Computed values

[EV93] Fe3Co4Ga2 [P-3m1]: magnetic moment = 1.45 μB/atom
[GLLB-SC] hexagonal Mg2ZnBN3 [P6_3/mmc, #194], -2.25% biaxial strain in the (0001) plane: electron effective mass = 0.26 m_e
[MACE-MPA-0 (machine-learned potential)] Pt2Cu3Au3 [P2/m]: formation energy = -0.03 eV/atom
[HSE06 hybrid DFT] CdCrRh4Ga2 [P4/mmm]: magnetic moment = 0.00 μB/atom
[r2SCAN meta-GGA] rhombohedral In2GaAlP4 [R3m, #160]: lattice constant a = 4.014 Å, lattice constant c = 39.52 Å, density = 4.066 g/cm³, mean distance to the nearest neighbour = 2.425 Å, shortest distance from Al to its first shell of neighbours = 2.354 Å, longest distance from Al to its first shell of neighbours = 2.427 Å
[PET-OMat-S (machine-learned potential)] orthorhombic Ir2Co3PtAl2 [Pmmm, #47], -1% biaxial strain in the (001) plane: volume = 12.9 Å³/atom
[WC] tetragonal CdZn4S3Se2 [I-4m2, #119]: computed band gap = 1.24 eV
[rev-vdW-DF2] MnGeO2 [Cmc21], +2% biaxial strain in the (010) plane, other dimensions held: magnetic moment = 0.00 μB/atom
[PBEsol+SOC] tetragonal HfZrIr2Co2Cd2 [P-4m2, #115], on the lattice of HfZrIr2Co2In2: density of states within about 0.2 eV of the Fermi level = 0.407 states/eV per atom
[MACE-MPA-0 (machine-learned potential)] tetragonal Mn5In2Al [I4/mmm, #139] (remark: doubtful: it relaxed to a cell whose proportions differ from the given one's by over 8%): formation energy = 0.05 eV/atom
[DFT (PBEsol)] rhombohedral PZO [R3c, #161]: volume = 14.2 Å³/atom [experiment: PbZrO3 (Pbam): volume 14.27 Å³/atom (100 K, diffraction)]
[DFT (PBEsol)] tetragonal WCoPt2 [I4/mmm, #139], spins alternating (110) planes: volume = 13.8 Å³/atom
[HSE06 hybrid DFT] hexagonal Ti4InSiC2 [P-6m2, #187]: formation energy = -0.87 eV/atom
[HSE06+D3(BJ)] monoclinic C30H10F6N2O4S2 [P2_1/c, #14], at 2 GPa (remark: without LO-TO splitting): highest zone-center phonon = 3287 cm-1
[r2SCAN+SOC] orthorhombic Pb2HgSeTe2 [Imm2, #44]: density of states within about 0.2 eV of the Fermi level = 0.296 states/eV per atom
[DFT-LDA] C10H6F6N2O2 [P-1], at 6 GPa: hole mass (harmonic mean over directions) = 2.279 m_e